Simulation summary

[EAM (force field)] Ni4Ta3 in R-3, rhombohedral: Hill-averaged shear modulus G_H = 71.43 GPa, VRH Young's modulus = 191.2 GPa, elastic tensor component C11 = 289.9 GPa, elastic tensor component C12 = 156.0 GPa, elastic tensor component C13 = 140.4 GPa, elastic tensor component C33 = 322.8 GPa
[PET-OMat-S (machine-learned potential)] V5C2N3 in R-3m, rhombohedral: Hill-averaged shear modulus G_H = 160.6 GPa, VRH Young's modulus = 405.2 GPa, elastic tensor component C11 = 489.6 GPa, elastic tensor component C12 = 170.0 GPa, elastic tensor component C13 = 190.3 GPa, elastic tensor component C33 = 468.8 GPa
[MACE-MPA-0+D3(BJ) (machine-learned potential)] ZrHfS3Se in P3m1, trigonal: Hill-averaged shear modulus G_H = 24.08 GPa, VRH Young's modulus = 60.30 GPa, elastic tensor component C11 = 140.6 GPa, elastic tensor component C12 = 26.99 GPa, elastic tensor component C13 = 10.40 GPa, elastic tensor component C33 = 45.33 GPa
[GFN1-xTB (tight binding)] ordered GaAs0.75P0.25 in P-43m, cubic: Hill-averaged shear modulus G_H = 32.41 GPa, VRH Young's modulus = 82.52 GPa, elastic tensor component C11 = 91.38 GPa, elastic tensor component C12 = 45.27 GPa, elastic tensor component C44 = 40.71 GPa, ν_VRH = 0.273
[PET-MAD-S 1.6 (machine-learned potential)] Pb4SSeTe2 in P2/m, monoclinic: Hill-averaged shear modulus G_H = 22.20 GPa, VRH Young's modulus = 57.13 GPa
[EAM (force field)] Co2AgCu2 in R-3m: Hill-averaged shear modulus G_H = 36.46 GPa, VRH Young's modulus = 99.96 GPa, elastic tensor component C11 = 189.2 GPa, elastic tensor component C12 = 100.7 GPa, elastic tensor component C13 = 86.49 GPa, elastic tensor component C33 = 237.6 GPa
[GFN1-xTB (tight binding)] 2H-GaAs: Hill-averaged shear modulus G_H = 27.46 GPa, VRH Young's modulus = 70.26 GPa, elastic tensor component C11 = 94.39 GPa, elastic tensor component C12 = 35.75 GPa, elastic tensor component C13 = 25.40 GPa, elastic tensor component C33 = 116.3 GPa [experimental value: GaAs (F-43m): shear modulus = 46.6 GPa, Young's modulus = 118 GPa]
[SevenNet-l3i5 (machine-learned potential)] Ga3InN2As2 in Pm, monoclinic: Hill-averaged shear modulus G_H = 23.62 GPa, VRH Young's modulus = 63.23 GPa, ν_VRH = 0.339, H_V (empirical estimate) = 3.566 GPa, polycrystalline longitudinal sound velocity = 4.143 km s⁻¹, polycrystalline transverse sound velocity = 2.046 km s⁻¹
[PET-MAD-S 1.6 (machine-learned potential)] Na2AuSn in F-43m: Hill-averaged shear modulus G_H = 19.03 GPa, VRH Young's modulus = 49.98 GPa, elastic tensor component C11 = 60.50 GPa, elastic tensor component C12 = 36.67 GPa, elastic tensor component C44 = 26.04 GPa, ν_VRH = 0.313
[r²SCAN] CuAu-I ordered In0.5Ga0.5As: Hill-averaged shear modulus G_H = 36.60 GPa, VRH Young's modulus = 92.38 GPa, elastic tensor component C11 = 119.8 GPa, elastic tensor component C12 = 24.81 GPa, elastic tensor component C13 = 48.15 GPa
[rVV10] cubic BAs in F-43m, cubic: Hill-averaged shear modulus G_H = 123.4 GPa, VRH Young's modulus = 279.9 GPa, ν_VRH = 0.134 [experimental value: shear modulus = 128 GPa (zinc blende, single crystal, from measured elastic constants), Young's modulus = 388 GPa (cubic, single crystal), Poisson's ratio = 0.22 (cubic)]
[rigid-ion Morse (force field)] SnZrCa2O6 in P4/mmm, tetragonal: Hill-averaged shear modulus G_H = 95.23 GPa, VRH Young's modulus = 241.1 GPa, elastic tensor component C11 = 290.9 GPa, elastic tensor component C12 = 148.4 GPa, elastic tensor component C13 = 71.70 GPa, elastic tensor component C33 = 378.2 GPa
[PBEsol] Ge3S2Se in P-3m1, trigonal: Hill-averaged shear modulus G_H = 52.31 GPa, VRH Young's modulus = 126.0 GPa, elastic tensor component C11 = 136.9 GPa, elastic tensor component C12 = 28.93 GPa, elastic tensor component C13 = 47.77 GPa, elastic tensor component C33 = 116.6 GPa
[MACE-MPA-0 (machine-learned potential)] ScAlO3 in R32: Hill-averaged shear modulus G_H = 97.54 GPa, VRH Young's modulus = 249.9 GPa, elastic tensor component C11 = 350.8 GPa, elastic tensor component C12 = 144.8 GPa, elastic tensor component C13 = 108.7 GPa, elastic tensor component C33 = 297.8 GPa [experimental value: ScAlO3 (perovskite, Pnma): shear modulus = 140 GPa (isotropic aggregate)]
[PET-OMat-S (machine-learned potential)] CdPdMn2Sb2 in R3m, rhombohedral (remark: not the ground state): Hill-averaged shear modulus G_H = 7.67 GPa, VRH Young's modulus = 22.13 GPa, elastic tensor component C11 = 79.35 GPa, elastic tensor component C12 = 51.62 GPa, elastic tensor component C13 = 57.97 GPa, elastic tensor component C33 = 76.93 GPa
[PET-OMat-S (machine-learned potential)] Cd2Ni3Co3N2 in P-4m2, tetragonal: Hill-averaged shear modulus G_H = 75.34 GPa, VRH Young's modulus = 198.5 GPa, configurational energy (Pmmm ordering taken as zero) = 2.657 meV atom⁻¹
[PET-OMat-S (machine-learned potential)] Fe2Co7Mn in P3m1: Hill-averaged shear modulus G_H = 80.99 GPa, VRH Young's modulus = 181.0 GPa, elastic tensor component C11 = 226.9 GPa, elastic tensor component C12 = 69.31 GPa, elastic tensor component C13 = -8.66 GPa, elastic tensor component C33 = 175.7 GPa
[SevenNet-l3i5 (machine-learned potential)] ZrMoN2 in P-3m1: Hill-averaged shear modulus G_H = 86.46 GPa, VRH Young's modulus = 238.6 GPa, elastic tensor component C11 = 408.3 GPa, elastic tensor component C12 = 236.4 GPa, elastic tensor component C13 = 320.9 GPa, elastic tensor component C33 = 486.9 GPa
[PET-MAD-S 1.6 (machine-learned potential)] Ti3Zr4HfSi8 in Pm, monoclinic: Hill-averaged shear modulus G_H = 91.72 GPa, VRH Young's modulus = 223.7 GPa
[MACE-MPA-0 (machine-learned potential)] ordered Sn0.5Si0.5O2 in C2, monoclinic: Hill-averaged shear modulus G_H = 19.36 GPa, VRH Young's modulus = 48.94 GPa
[RPBE] zinc-blende CdS in F-43m: Hill-averaged shear modulus G_H = 17.06 GPa, VRH Young's modulus = 45.49 GPa, elastic tensor component C44 = 23.70 GPa, polycrystalline transverse sound velocity = 1.974 km s⁻¹, elastic-constant Debye temperature T_D = 218.7 K [experimental value: CdS (P63mc): Young's modulus = 45 GPa; CdS (hexagonal, P63mc): shear modulus = 15 GPa (293 K, polycrystal average from single-crystal data); CdS (hexagonal, class 6mm, P63mc): transverse speed of sound = 1800 m/s (piezoelectrically stiffened shear mode v4D); CdS (wurtzite, P63mc): Debye temperature = 220 K]
[PET-OMat-S (machine-learned potential)] Fe3PtNi2 in C2/m: Hill-averaged shear modulus G_H = 86.40 GPa, VRH Young's modulus = 221.5 GPa
[SevenNet-0 (machine-learned potential)] B1 PbTe: Hill-averaged shear modulus G_H = 21.40 GPa, VRH Young's modulus = 53.96 GPa, elastic tensor component C11 = 97.86 GPa, elastic tensor component C12 = 7.41 GPa, elastic tensor component C44 = 12.29 GPa, ν_VRH = 0.261 [experimental value: shear modulus = 23.1 GPa, Young's modulus = 54.1 GPa (300 K, from measured sound speeds, ultrasonic pulse-echo), C11 = 107.95 GPa (altaite, 298 K), C12 = 7.64 GPa (single crystal, 303.2 K), C44 = 13.43 GPa (rock salt, 300 K), Poisson's ratio = 0.28 (rock salt, ultrasonic sound velocity)]
[CHGNet 0.3.0 (machine-learned potential)] chalcopyrite ZnGeP2 in I-42d, tetragonal: Hill-averaged shear modulus G_H = 8.98 GPa, VRH Young's modulus = 25.61 GPa, elastic tensor component C11 = 74.17 GPa, elastic tensor component C12 = 59.01 GPa, elastic tensor component C13 = 51.70 GPa, elastic tensor component C33 = 58.00 GPa
[PBE] LiSbF4 in R-3m: Hill-averaged shear modulus G_H = 14.13 GPa, VRH Young's modulus = 38.78 GPa, elastic tensor component C11 = 99.63 GPa, elastic tensor component C12 = 57.02 GPa, elastic tensor component C13 = 33.17 GPa
[SevenNet-0 (machine-learned potential)] Ga6P3AsSb2 in Pm, monoclinic: Hill-averaged shear modulus G_H = 22.34 GPa, VRH Young's modulus = 59.20 GPa, ν_VRH = 0.325, H_V (empirical estimate) = 3.373 GPa, polycrystalline longitudinal sound velocity = 4.223 km s⁻¹, polycrystalline transverse sound velocity = 2.151 km s⁻¹
[WC] BaPbF6 in R-3m: Hill-averaged shear modulus G_H = 21.17 GPa, VRH Young's modulus = 56.33 GPa, elastic tensor component C11 = 85.05 GPa, elastic tensor component C12 = 39.49 GPa, elastic tensor component C13 = 31.30 GPa
[PBEsol] perovskite SnBaO3: Hill-averaged shear modulus G_H = 98.40 GPa, VRH Young's modulus = 242.9 GPa, elastic tensor component C11 = 285.5 GPa, elastic tensor component C12 = 85.63 GPa, elastic tensor component C44 = 97.39 GPa [experimental value: shear modulus = 99.9 GPa (cubic, ceramic, 298 K, about 95% dense), Young's modulus = 244 GPa (cubic, ceramic)]
[MACE-MPA-0 (machine-learned potential)] SnZr2Ba3O9 in P4/mmm, tetragonal: Hill-averaged shear modulus G_H = 83.22 GPa, VRH Young's modulus = 208.8 GPa, ν_VRH = 0.255, polycrystalline longitudinal sound velocity = 6.362 km s⁻¹, polycrystalline transverse sound velocity = 3.650 km s⁻¹, elastic-constant Debye temperature T_D = 487.4 K
[PET-OMAD-S+D3(BJ) (machine-learned potential)] wurtzite InSb: Hill-averaged shear modulus G_H = 18.08 GPa, VRH Young's modulus = 47.44 GPa, elastic tensor component C11 = 67.42 GPa, elastic tensor component C12 = 32.38 GPa, elastic tensor component C13 = 25.54 GPa, elastic tensor component C33 = 77.15 GPa [experimental value: InSb (F-43m): shear modulus = 22.1 GPa (isotropic average of measured elastic constants); InSb (zincblende, F-43m): Young's modulus = 61.9 GPa (isotropic polycrystal average)]
[PBE] rutile GeO2 in P42/mnm: Hill-averaged shear modulus G_H = 122.2 GPa, VRH Young's modulus = 305.1 GPa, elastic tensor component C11 = 257.4 GPa, elastic tensor component C12 = 141.8 GPa, elastic tensor component C13 = 149.9 GPa [experimental value: shear modulus = 150.9 GPa (rutile, 293 K, Hill average of single-crystal elastic constants, ultrasonic pulse), Young's modulus = 378 GPa (tetragonal), C11 = 337.2 GPa (single crystal, ultrasonics), C12 = 188.2 GPa (single crystal, ultrasonics), C13 = 187.4 GPa (rutile structure, 298 K)]
[MACE-MPA-0 (machine-learned potential)] AlCd2AgTe4 in P1, triclinic: Hill-averaged shear modulus G_H = 10.99 GPa, VRH Young's modulus = 29.79 GPa, highest zone-center phonon frequency of the computed cell = 306.3 cm⁻¹, configurational energy (Pmm2 ordering taken as zero) = -6.785 meV atom⁻¹, ν_VRH = 0.355, polycrystalline longitudinal sound velocity = 3.056 km s⁻¹